We ran hybrid DFT (HSE06) on GaCuSe2 (space group I-42d, tetragonal) and found that its theoretical SOC-corrected band gap is 1.38 eV. Experiment gives it a band gap of 1.67 eV (chalcopyrite). We ran hybrid DFT (HSE06) on GaLaO3 (space group Pnma, orthorhombic) and found that its theoretical SOC-corrected band gap is 5.52 eV. Experimentally, it has a band gap of 4.4 eV. When GaN (space group F-43m, cubic) is calculated with hybrid DFT (HSE06), the theoretical SOC-corrected band gap is 3.03 eV. As measured, it has a band gap of 3.24 eV (zincblende, 300 K, direct).